LDA+U predicts that orthorhombic titanium orthosilicate in Cmmm has a bulk modulus of 276 GPa.

GGA-PBE predicts that rhombohedral RhCo3Si4 in R3 ((0001) plane strained biaxially by +2.4%, remaining dimensions unchanged) has an E_strain of 18.20 meV/atom and an average in-plane stress (σxx + σyy)/2 (tensile > 0) of 10.13 GPa.

PET-OMat-S (machine-learned potential) gives tetragonal WFeCu2Sb2 in P4mm (+4.5% uniaxial deformation along [110]) a cell volume per atom of 16.9 Å^3/atom.

PBE+D3(BJ) gives InSbSe2Te in R3m a formation energy of -0.30 eV atom⁻¹.

GGA-PBE predicts that Mg3CdF8 in Pm-3m has a formation energy of -3.05 eV atom⁻¹.

DFT-LDA predicts that tetragonal CoIn3 in P4_2/mnm has a density ρ of 8.617 g/cm^3, an average nearest-neighbor distance of 2.558 Å, a unit-cell parameter a of 6.702 Å, a cell length c of 6.923 Å and a mean distance d_avg of the 9 nearest atoms from the Co site of 2.631 Å. In experiments on it, a = 6.828, c = 7.091 Å (single crystal, single-crystal XRD).

DFT-LDA gives α-titanium in P6_3/mmc ((0001) plane strained biaxially by +2.4%, remaining dimensions unchanged) an average DOS within approximately ±0.2 eV of the Fermi level of 1.097 states/eV per atom, an E_strain of 16.38 meV/atom and an average in-plane stress (σxx + σyy)/2 (tensile > 0) of 6.365 GPa.

PET-OMAD-S (machine-learned potential) gives CaC2-type yttrium dicarbide a lowest optical phonon frequency at Γ (imaginary shown as negative) of 313.5 1/cm.

PW91 gives 4H-carborundum in P6_3mc (under uniaxial strain of +2.4% in the [1-100] direction, other dimensions fixed) a computed direct gap Eg,dir of 3.290 eV. Experiment gives unstrained SiC (3C, F-43m) a smallest direct gap of 6.0 eV (298 K).

PW91 predicts that CsCl-type AlRu has an average DOS within approximately ±0.2 eV of the Fermi level of 0.814 states/eV per atom, a Fermi velocity averaged over the Fermi surface of 5.441 10⁵ m/s, a Voigt–Reuss–Hill shear modulus of 105.0 GPa, a Young's modulus E in the Hill approximation of 269.0 GPa, a second-order elastic constant C11 of 316.8 GPa and a second-order elastic constant C12 of 148.5 GPa. Measurements on it find a shear modulus of 106 GPa (polycrystal, experimental column of Table 8) and a Young's modulus of 267 GPa (B2).

r²SCAN gives tetragonal Hf3ZrO8 in P-4m2 (ε_biax = -2% in the (100) plane) an E_strain of 9.564 meV/atom and an average in-plane stress (σxx + σyy)/2 (tensile > 0) of -6.884 GPa.

PBE+D3 gives Bi4P in I4/mmm (remark: without LO-TO splitting) a highest-frequency Γ mode without LO–TO splitting of 94 1/cm.